First-principles data

formula, symmetry, case, theory, remark, result, observed
zinc-blende boron phosphide, F-43m, "+1% uniaxial deformation along [111], cell otherwise fixed", HSE06, -, calculated minimum direct band gap 4.203 eV, "BP (F-43m): smallest direct gap 4.25 eV (film, photo- and electroreflectance)"
Hf2RuC, P63/mmc, on the lattice of Ti2RuC, AM05, -, calculated band-gap energy 0.00 eV, -
zinc-blende CdTe, F-43m, at 1.5 GPa, PBE0, -, calculated band-gap energy 2.27 eV, CdTe (F-43m) at ambient pressure: band gap 1.45 eV (bulk)
HfTi2CN2, I4/mmm, -, LDA, -, density of states N(E) averaged over approximately EF ± 0.2 eV 0.356 states/eV per atom, -
hafnium nickel tin half-Heusler, -, -, PBEsol, -, unit cell dimension a 6.034 Å; density 10.76 g/cm3; mean nearest-neighbour (NN) spacing 2.613 Å; shortest Hf–X distance (X in the first shell) 2.613 Å; longest Hf bond length in the first coordination shell 2.613 Å, "a = 6.08 Å (half-Heusler, synchrotron powder XRD), density 10.5 g/cm³ (AgAsMg type, powder, X-ray density)"
PtAg, P-3m1, -, PET-OMAD-S (machine-learned potential), -, Hill shear modulus 60.36 GPa; VRH Young's modulus 163.0 GPa; C11 310.5 GPa; C12 147.2 GPa; C13 114.2 GPa; C33 272.0 GPa, -
hexagonal diamond silicon, -, -, GW (G₀W₀@LDA), -, calculated minimum direct band gap 1.598 eV, "Si (diamond, Fd-3m): smallest direct gap 3.4 eV (approximate)"
tetragonal LaC2, I4/mmm, at 4 GPa, PBEsol, -, "bulk resistivity × MFP, basal plane 13.54 10⁻¹⁶ Ω m²; bulk resistivity × MFP, c direction 9.623 10⁻¹⁶ Ω m²", -
InLi, Pm-3m, -, PBEsol, doubtful, room-temperature resistivity 11.1 micro-ohm cm, -
ScTlSe2, I4/mcm, -, vdW-DF2, -, calculated minimum direct band gap 1.321 eV, -
In3P2As, I-4m2, -, PBEsol, without LO-TO splitting, ω_max(Γ) 315 cm⁻¹, -
L10 ZnPt, P4/mmm, at 5 GPa, PET-OMAD-S (machine-learned potential), -, volume 13.6 A^3/atom, ZnPt (P4/mmm) at ambient pressure: volume 14.40 Å³/atom (diffraction)
Cu2BaSe2, I4/mmm, in the BaCu2S2 lattice, r2SCAN, -, calculated band-gap energy 0.43 eV, unstrained Cu2BaSe2 (Pnma): band gap 1.63 eV (diffuse reflectance)
calcium chloride (CaCl2), Fm-3m, -, PBEsol, -, hole effective mass mh* harmonically averaged over directions 0.900 m_0; Hill shear modulus 14.90 GPa; VRH Young's modulus 40.13 GPa; C11 95.14 GPa; C12 17.73 GPa, -
KLiSe, P4/nmm, +0.75% biaxial strain in the (110) plane, mBJ, -, calculated minimum direct band gap 4.474 eV, -
Li3In2, R-3m, -, PW91, -, density of states N(E) averaged over approximately EF ± 0.2 eV 0.222 states/eV per atom, -
NbSiAs, P4/nmm, -, PBE, -, volume 16.3 A^3/atom, volume 16.04 Å³/atom (diffraction)
Be2MgN2, P-3m1, under uniaxial strain of -0.5% in the [0001] direction, PBEsol, without LO-TO splitting, ω_max(Γ) 794 cm⁻¹, -
3C-silicon carbide, F-43m, under uniaxial strain of -1% in the [001] direction, PBEsol, -, min. optical phonon freq. at Γ (imag. as negative) 790.4 cm⁻¹, -
BaSi, Cmcm, -, LDA, -, density of states N(E) averaged over approximately EF ± 0.2 eV 0.363 states/eV per atom; average Fermi velocity 3.580 10⁵ m/s, -
NbZrC2, Pmmn, 2:2 superlattice, PBEsol, -, λep 0.658; electronic MFP λe (T = 300 K) 4.891 nm, -
face-centered cubic titanium, -, -, r2SCAN, -, λep 1.121; electronic MFP λe (T = 300 K) 1.705 nm, "Ti (hcp, P63/mmc): electron–phonon coupling constant 0.38"
Al4AsP3, P-43m, -, PBEsol, -, density 2.719 g/cm3; mean nearest-neighbour (NN) spacing 2.385 Å; unit cell dimension a 5.522 Å; average bond length from As to its 4 closest atoms 2.433 Å; average bond length from P to its 4 closest atoms 2.378 Å, -
Mg2BaSb2, P-3m1, "(0001)-plane biaxial strain: +1.6%, cell clamped out of plane", PBEsol, -, "strain-induced change in total energy 4.702 meV per atom; average in-plane normal stress (+ tensile, − compressive) 1.458 GPa", -